Simulation summary

| formula | symmetry | case | functional | remark | result | experimental value |
|---|---|---|---|---|---|---|
| In3Se2 | R-3m | (10-11) surface, 3.5 Å film | TM | doubtful | work function Φ 4.09 eV | - |
| rock-salt PbSe | Fm-3m | - | PBEsol | - | volume 28.3 A^3/atom | volume 28.67 Å³/atom (298 K, diffraction) |
| PdNi3GeSi | P3m1 | Au substituting for Pd, 1 in 6 | r2SCAN | - | cell parameter a 3.953 Å; c 5.374 Å; average bond length at the dopant site (14 nearest neighbors) 2.739 Å; volume change per atom 0.927 % | - |
| In2Al2PSb3 | Cm | (010) surface, 6.6 Å film | PBEsol | - | ionisation energy 4.95 eV | - |
| MoCuAl10 | P-1, triclinic | neutral interstitial B atom, 36-atom cell, chemical potentials of the pure elements | PBEsol | - | E_form 0.90 eV | - |
| aluminum orthovanadate (AlVO4) | F-43m, cubic | Ge incorporated on the Al sublattice, on 1 of 8 sublattice sites | PBEsol | - | total spin moment ms of the cell 1 μB; maximum local spin moment 0.167 μB | - |
| Li4OBr2 | I4/mmm | (100) surface, 7.8 Å film | HSE06 | - | ionisation energy 6.77 eV | - |
| Pd3Al | I4/mcm, tetragonal | neutral Al vacancy, 32-atom host supercell | rev-vdW-DF2 | - | N(E) within ~0.4 eV of EF 0.665 states/eV per atom | - |
| MgZn2CrN4 | Pmn2_1, orthorhombic | Cd incorporated on the Zn sublattice, on 1 of 8 sublattice sites | LC-ωPBE | - | computed largest energy gap near the Fermi level 7.010 eV; computed E_gap (HOMO-LUMO) 7.010 eV | - |
| Cu2MnSiSe4 | I-42m | Sb substituting for Si, 1 in 4 | r²SCAN+rVV10 | - | total spin moment ms of the cell 19.02 μB; maximum local spin moment 4.389 μB | - |
| Ti3NbRu4 | P4/mmm, tetragonal | - | PBEsol | - | K0 240 GPa | - |
| ordered MoSe1.5Te0.5 | R3m, rhombohedral | neutral Se vacancy (site 3 of 3), 24-atom cell, chemical potentials of the pure elements | LDA | doubtful: it includes the strain energy of another functional's geometry | E_form 3.58 eV | - |
| Ni2Zn2Ge | P-3m1, trigonal | (10-10)-oriented surface, slab thickness = 13.6 Å | rev-vdW-DF2 | - | N(E) within ~0.2 eV of EF 0.454 states/eV per atom | - |
| SmNi2Ge2 | I4/mmm, tetragonal | (100)-oriented surface, slab thickness = 4.1 Å | PBEsol | - | N(E) within ~0.2 eV of EF 2.349 states/eV per atom; spin polarisation in the vicinity of the Fermi level 74.90 % | - |
| Sc2NiIn2Sn4 | Cmmm | (100) surface, 8.5 Å film | r²SCAN+rVV10 | - | work function Φ 4.31 eV | - |
| CsAlTe2 | I4/mcm, tetragonal | - | PET-MAD-S 1.6 (machine-learned potential) | - | enthalpy of formation -1.00 eV/atom | - |
| copper germanium sulfide (Cu2GeS3) | Imm2, orthorhombic | (100)-oriented surface, slab thickness = 9.4 Å | r²SCAN+SOC | - | computed Eg (direct) 0.409 eV | bulk Cu2GeS3 (Cc): band gap 1.65 eV (powder, 295 K, quantum-efficiency edge) |
| Mg3Ga | Pm-3m, cubic | - | r²SCAN-L | - | volume 19.7 A^3/atom | - |
| zirconium oxide (ZrO2) | C2/m, monoclinic | (010)-oriented surface, slab thickness = 10.4 Å | TASK | - | computed bandgap energy 4.56 eV | bulk ZrO2 (P21/c): band gap 5.5 eV |
| TaV3Te8 | P-6m2, hexagonal | neutral Te vacancy (site 2 of 4), 36-atom cell, chemical potentials of the pure elements | rVV10 | - | E_form 1.35 eV | - |
| CdZn3S3Te | Cm, monoclinic | - | PBEsol | - | enthalpy of formation -0.59 eV/atom | - |
| ordered In0.8Ga0.2As | I-4, tetragonal | (100)-oriented surface, slab thickness = 4.7 Å | HSE06 | doubtful: it includes the strain energy of another functional's geometry | γ_surf 0.94 J/m^2 | - |
| Mg8Bi | I4/mmm, tetragonal | neutral Bi vacancy, 72-atom host supercell | SG4 | - | N(E) within ~0.4 eV of EF 0.414 states/eV per atom | - |
| Ta2WMo | Fm-3m | neutral W-on-Ta antisite, 32-atom cell, from the pure elements | PET-OMat-S (machine-learned potential) | - | E_form 0.08 eV | - |